Computed values

At the DFT (PBEsol) level, ScAlN2 [P3m1] shows a computed electronic band gap of 3.3 eV.
At the PET-OMAD-S (machine-learned potential) level, Cu3Au-type ZrIr3 shows a V/N of 15 Å³/atom. When ZrIr3 (Pm-3m) is measured, the volume is 15.33 Å³/atom (diffraction).
At the DFT (PBEsol) level, Hf1 N2 W1 [No. 187] shows a bulk resistivity × MFP, directional mean of 43.44 10⁻¹⁶ Ω m², a ρλ perpendicular to the c-axis of 31.67 10⁻¹⁶ Ω m², a ρλ along the c-axis of 169.3 10⁻¹⁶ Ω m², a Poisson's ratio (Voigt–Reuss–Hill average) of 0.233, a v_L (polycrystal) of 6.313 km/s and an isotropic aggregate V_S of 3.726 km/s.
At the DFT (PBEsol) level, C2 Si1 Zr1 [No. 156] shows a V/N of 13 Å³/atom.